With MACE-MPA-0 (machine-learned potential), we obtain for Mg₂CdZnO₄ in #8 a formation energy of -2.04 eV per atom.
With rVV10, we obtain for La₄Se₃OAt₄ in #8 a formation energy of -1.93 eV per atom.
Calculations on Cu₂TlBSe₄ in #82 with evGW0@r2SCAN yield a computed minimum vertical band gap of 0.488 eV.
Calculations on Hf2SnVO8 in Cmm2 with PET-OMat-S (machine-learned potential) yield a volume per atom of 12.1 Å³/atom.
With DFT (PBEsol), we obtain for RbKNa₂MgZn₃P₄ in #8 a bulk modulus K of 29 GPa.
Calculations on Sc₄As₃S in #65 with DFT (PBEsol) yield a computed bandgap energy of 0.00 eV.
With DFT (PBEsol), we obtain for Cs2PtH4 in I4/mmm a Debye temperature from elastic wave velocities of 122.0 K.
With hybrid DFT (HSE06), we obtain for Mg₂SSe in #115 (ε_biax = +1% in the (100) plane) a computed bandgap energy of 3.73 eV.
Calculations on YCuOSe in P4/nmm with SevenNet-l3i5 (machine-learned potential) (remark: without LO-TO splitting) yield a highest phonon wavenumber at q = 0 (without LO–TO splitting) of 502 cm-1.
With DFT (r2SCAN), we obtain for Cd₂SSe in #141 (at 2 GPa) a volume per atom of 21.1 Å³/atom.
Calculations on AlNbO₄ in #216 with DFT (PBEsol) (remark: without LO-TO splitting) yield a highest phonon wavenumber at q = 0 (without LO–TO splitting) of 1029 cm-1.
Calculations on HfSi₂GeSe₈ in #35 with SCAN yield an electronic density of states near the Fermi level (within about 0.4 eV) of 0.361 states/eV per atom.
With r2SCAN+rVV10, we obtain for RuBr₃ in #12 a volume per atom of 25.8 Å³/atom. In experiments on RuBr3 (P63/mcm), the volume is 26.69 Å³/atom (293 K, diffraction).
With DFT (r2SCAN), we obtain for BaSrSn₂N₄ in #82 (-0.5% strain applied along the [110] axis) a static dielectric constant of 16.0.
With DFT (r2SCAN), we obtain for VIr₂Zn in #123 (ε_biax = +2% in the (001) plane) a strain perpendicular to the (001) plane of -2.641 %.
With GFN1-xTB (tight binding), we obtain for wurtzite AlAs in #186 (at 2 GPa) a volume per atom of 21.1 Å³/atom. Measurements on AlAs (F-43m) at ambient pressure find a volume of 22.67 Å³/atom (diffraction).